| Formula | Symmetry | System | lab value | Theory | Remark | Result |
|---|---|---|---|---|---|---|
| W2NbS4Te2 | P3m1 | - | - | HSE06+D3(BJ) | - | calculated band gap 0.00 eV |
| LaCd2SiN | Cmcm | - | - | revTPSS | - | density of states within about 0.2 eV of the Fermi level 0.224 states/eV per atom |
| C12H16Cl4N2O6Pt | P-1 | - | - | r2SCAN+D3(BJ) | without LO-TO splitting | highest zone-center phonon frequency 3662 cm⁻¹ |
| C16H4F10N4 | P-1 | at 4 GPa | C16H4F10N4 (P-1) at ambient pressure: volume 10.82 Å³/atom (100 K, diffraction) | rVV10 | - | volume 9.2 Å³ per atom |
| ZrZnSnAl | Pmmm | - | - | GGA-PBEsol | - | transverse speed of sound in a polycrystal 2.607 km/s; elastic Debye temperature 328.9 K |
| TaAlN | #129 | - | - | PET-OMat-S (machine-learned potential) | - | volume 13.4 Å³ per atom |
| Ca3ScNSb2 | #71 | under uniaxial strain of +1% in the [010] direction | - | HSE | - | calculated smallest direct gap 0.743 eV; energy relative to the unstrained cell 0.723 meV/atom; uniaxial stress, positive in tension 1.240 GPa |
| Rb2KAs | #194 | - | - | r²SCAN | - | volume 40.7 Å³ per atom |
| CrInTe4 | P2/m | - | - | GGA-PBEsol | - | density of states within about 0.4 eV of the Fermi level 0.512 states/eV per atom; largest spin moment on one atom 2.618 μB |
| Cd3Be2Te5 | Imm2 | - | - | DD-r2SCANH | - | calculated smallest direct gap 2.423 eV |
| Ni7Pd2 | #189 | - | - | WC | - | net magnetic moment 0.58 μB per atom |
| Zr2MnIr2CuAl2 | #42 | ε_biax = +2.25% in the (100) plane, all other strains zero | - | MACE-MPA-0 (machine-learned potential) | - | energy relative to the unstrained cell 15.00 meV/atom; mean in-plane stress, positive in tension 6.447 GPa |
| RhAgNiAl5 | P3m1 | at 4 GPa | - | GGA-PBEsol | - | density of states within about 0.2 eV of the Fermi level 0.223 states/eV per atom |
| Mg2ZnO3 | #139 | - | - | HSE06@PBE | - | calculated band gap 4.33 eV |
| Ge3Sb2Se3Te3 | #160 | - | - | PET-OMat-S (machine-learned potential) | doubtful: it includes the strain energy of another functional's geometry | formation energy -0.13 eV per atom |
| CoPt4Ni2Cu | P4mm | - | - | optB86b-vdW | - | density of states within about 0.2 eV of the Fermi level 1.172 states/eV per atom; spin polarisation near the Fermi level -42.43 %; largest spin moment on one atom 1.866 μB |
| NbGe7C8 | #156 | - | - | HSE | doubtful: it includes the strain energy of another functional's geometry | formation energy 0.36 eV per atom |
| Ag3AsSe4 | #215 | - | - | r²SCAN | - | bulk modulus 51 GPa |
| TaZrTi2O8 | #89 | - | - | SevenNet-l3i5 (machine-learned potential) | - | volume 10.5 Å³ per atom |
| V3Te4 | #12 | - | - | GGA-PBEsol | - | formation energy -0.32 eV per atom |
| UCo5Si3 | #123 | - | - | r²SCAN | doubtful | volume 12.9 Å³ per atom |
| YTaGa | #129 | - | - | r2SCAN+rVV10 | - | volume 21.5 Å³ per atom |
| Mg7S5Se2 | #166 | -2.4% (0001) biaxial strain | - | r²SCAN | - | volume 17.7 Å³ per atom |
| AgHgPS2O2 | #5 | - | - | LAK | doubtful: it relaxed to a cell whose proportions differ from the given one's by over 8% | hole mass (harmonic mean over directions) 0.862 m_e |